formula	space group	system	theory	remark	result	expt.
ordered In$_{0.5}$Ga$_{0.5}$Sb$_{0.5}$As$_{0.5}$	I2$_{1}$2$_{1}$2$_{1}$	-	SevenNet-0 (machine-learned potential)	-	B$_{0}$ 43 GPa	-
Cr1 N3 Ta2	P$\bar{6}$m2	at 4 GPa	DFT-PBE	doubtful	DOS within ~0.2 eV of E$_{F}$ 0.439 states/eV per atom	-
Ge-III	-	under uniaxial strain of -0.75% in the [110] direction	DFT-PBE	doubtful: the k-points may have missed a band edge, or a crossing of bands	computed minimum direct band gap 0.360 eV	-
Ti1 W1	P2$_{1}$/m	ε$_{biax}$ = +1.5% in the (001) plane, all other strains zero	EAM (force field)	-	lowest zone-center optical phonon frequency (negative if imaginary) 91.82 cm-1	-
NbMoSe2Te2	P-6m2	-2% biaxial strain in the (0001) plane	rev-vdW-DF2	-	strain perpendicular to the (0001) plane 1.859 %	-
C8 Mn6 Nb1 Ta6	P6/m	-	DFT-PBE	-	atomic volume 11.3 Å³/atom	-
BaRu2P2	I4/mmm	-	DFT-PBEsol	-	atomic volume 19.2 Å³/atom	-
Hf2Zr3S10	-	sheet	DFT-PBE	-	CBM depth below vacuum 5.24 eV	-
Sc1 Te10 V1	-	nanosheet, biaxially strained in plane by +1.6%	DFT-PBE	doubtful	WF 4.86 eV	-
ordered AlSb$_{0.75}$P$_{0.25}$	P$\bar{4}$3m	ε$_{biax}$ = -3% in the (001) plane, all other strains zero	PET-OMat-S+D3(BJ) (machine-learned potential)	-	E$_{strained}$ − E$_{unstrained}$ 21.64 meV per atom; mean in-plane stress (negative in compression) -4.631 GPa	-
O3 Pb1 Ti1	Amm2	-	DFT (LDA)	-	computed minimum direct band gap 1.920 eV	-
rutile-type MnF$_{2}$	-	-	DFT-PBEsol	-	atomic volume 12.9 Å³/atom	volume = 13.11 Å³/atom (diffraction)
Ga1 In2 N3	P3m1	-	hybrid DFT (HSE06)	-	computed minimum direct band gap 0.938 eV	-
TiHf2CN2	P-3m1	-	DFT-PBE	-	DOS within ~0.2 eV of E$_{F}$ 0.333 states/eV per atom	-
InGe2N	P63/mmc	-	MACE-MPA-0 (machine-learned potential)	without LO-TO splitting	top zone-centre optical mode 181 cm-1	-
B1 C2 Hf3	I4/mmm	-	DFT-PBEsol	-	DOS within ~0.2 eV of E$_{F}$ 0.268 states/eV per atom	-
O6 Si2 Sn1	C222	-	HSE06@PBE	-	computed band-gap energy 5.16 eV	-
α-Hg$_{3}$S$_{2}$Cl$_{2}$	-	-	DFT-PBE	-	atomic volume 27.8 Å³/atom	volume = 25.52 Å³/atom (diffraction)
ZnMnSeS	P3m1	+0.8% biaxial strain in the (0001) plane	MACE-MPA-0 (machine-learned potential)	-	atomic volume 23.3 Å³/atom	-
Au3 La1	P4/mmm	-	DFT (r2SCAN)	-	atomic volume 22.6 Å³/atom	-
ordered Sc$_{0.75}$Ga$_{0.25}$N	C2/m	lattice parameters set to Sc$_{3}$InN$_{4}$ values	DFT-PBEsol	doubtful	average high-frequency dielectric constant 10.27	-
Mg5ZnO6	P4/mmm	-	DFT (r2SCAN)	-	B$_{0}$ 171 GPa	-
Cu2CoMnO4	I-4m2	+1% biaxial strain in the (001) plane	DFT-PBE	-	computed band-gap energy 0.00 eV	-
Mo1 Ru4 Ta1 Ti2	P4/mmm	-	PW91	-	DOS within ~0.2 eV of E$_{F}$ 1.158 states/eV per atom	-
AlCl3	C2/m	+2.4% biaxial strain in the (001) plane	PBE+D3(BJ)	without LO-TO splitting	top zone-centre optical mode 425 cm-1	-
S1 Se1 Ti1	-	nanosheet	LDA+SOC	-	DOS within ~0.2 eV of E$_{F}$ 0.289 states/eV per atom	-
rutile HfO2	P42/mnm	+1.2% uniaxial strain along [100]	PET-OMAD-S+D3(BJ) (machine-learned potential)	-	E$_{strained}$ − E$_{unstrained}$ 0.454 meV per atom; σ (uniaxial, tension positive) 1.326 GPa	-
baddeleyite-type TaNO	-	-	DFT-PBE	-	CBM effective mass 0.84 m_0	-
Al3Ga2N3As2	Cm	-	DFT-PBEsol	-	N-site bond length averaged over the 4 nearest neighbours 1.926 Å	-
Ge2 Si2 Ti1 W1	C2	-	revPBE	doubtful: it includes the strain energy of another functional's geometry	formation enthalpy -0.21 eV per atom	-
ordered CuMgAs$_{0.25}$P$_{0.75}$	P$\bar{4}$3m	-	DFT (r2SCAN)	-	atomic volume 16.6 Å³/atom	-
epsilon-HfH$_{2}$	-	-	MACE-MPA-0 (machine-learned potential)	doubtful: it relaxed to a cell whose proportions differ from the given one's by over 8%	atomic volume 8.8 Å³/atom	volume = 8.79 Å³/atom (diffraction)